| Crystal | expt. | Functional | D_calc [g/cm3] | avg. NN distance rNN [Å] | a [Å] | c-axis length [Å] | Mean distance between the arsenic site and the 5 closest atoms [Å] |
|---|---|---|---|---|---|---|---|
| ThCr2Si2-type LaNi2As2 | c = 9.93 Å (tetragonal ThCr2Si2-type, diffraction) | PBEsol | 8.043 | 2.522 | 4.101 | 9.971 | 2.418 |